MACE-MPA-0 (machine-learned potential) gives Bi on the Mo site (Bi$_{\mathrm{Mo}}$) (next to 6 Se) in MoSSe (P$\bar{6}$m2) (1 out of 8) (remark: doubtful: it includes the strain energy of another functional's geometry) a substitution energy E$_{sub}$ of 5.14 eV.
DFT-PBE gives the (11-20) surface of wurtzite InN (P63mc) (7.2 Å film) an E$_{vac}$ − E$_{VBM}$ of 5.33 eV.
DFT-r2SCAN predicts that a neutral Mg vacancy (V$_{\mathrm{Mg}}$) in MgHf intermetallic (R$\bar{3}$m) (32-atom simulation cell) has an avg. 1NN radial relaxation around the defect (+ outward, − inward) of -0.032 Å and a maximum displacement of a host atom from its unrelaxed position of 0.061 Å.
PET-OMat-S (machine-learned potential) predicts that Pt$_{2}$GeSi (P2$_{1}$/m) has a ΔE$_{f}$ of -0.57 eV per atom.
SevenNet-l3i5 (machine-learned potential) predicts that polar orthorhombic hafnium dioxide (Pca2$_{1}$) has a volume of 11.3 Å^3/atom. In the lab, HfO2 (P21/c) shows a volume of 11.53 Å³/atom (diffraction).
DFT-r2SCAN gives Br substituting for Se (site 2 of 3) in Nb2W2S5Se3 (P3m1) (1 in 9) (remark: doubtful) a mean density of states in a window of roughly ±0.4 eV centred on E$_{F}$ of 0.321 states/eV per atom.
HSEsol gives a neutral K vacancy (V$_{\mathrm{K}}$) in potassium sodium magnesium arsenide (KNaMg$_{2}$As$_{2}$) (P4mm) (24-atom simulation cell) (remark: doubtful) a total magnetization of the cell of 1 μ_B.
DFT-PBEsol predicts that the (110) surface plane of Mn$_{2}$FeNi intermetallic (P4mm) (d$_{slab}$ = 3.5 Å) has a specific surface energy of 3.03 J m-2.
DFT-PBE predicts that a sheet of PbSi3C3Sn (remark: doubtful) has a workfunction of 4.63 eV.
RPBE predicts that a neutral Ge-on-Si antisite in SiGe (Pmma) (under -1.2% of biaxial strain in the (100) plane ({110} on the underlying cubic axes), 32-atom cell, Si-rich) (remark: doubtful: it includes the strain energy of another functional's geometry) has a formation energy E$_{f}$ of 0.02 eV.
DFT-PBEsol gives the (11$\bar{2}$0) surface plane of yttrium aluminum nitride (YAlN$_{2}$) (P3m1) (d$_{slab}$ = 5.2 Å) an E$_{vac}$ − E$_{VBM}$ of 3.82 eV.
DFT-r2SCAN predicts that the (111) surface plane of fluorite-type nickel disilicide (d$_{slab}$ = 18.7 Å) has a specific surface energy of 1.15 J m-2.